Simulation summary

formula  space group  case  functional  result  experiment
NaCdPO4  I-4  -  GGA-PBEsol  cell volume per atom 15.5 Å3/atom  NaCdPO4 (Pna21): volume = 12.71 Å³/atom (diffraction)
orthorhombic Ag2Sc4BiAsSe4  C222  -  DD-RSH-CAM  theoretical energy band gap 2.31 eV  -
cubic K2SnNbO6  Fm-3m  -  r²SCAN  cell volume per atom 13.2 Å3/atom  -
AgHg2InS4  I-42m  +3% uniaxial strain along [001]  SOGGA  cell volume per atom 24.4 Å3/atom  -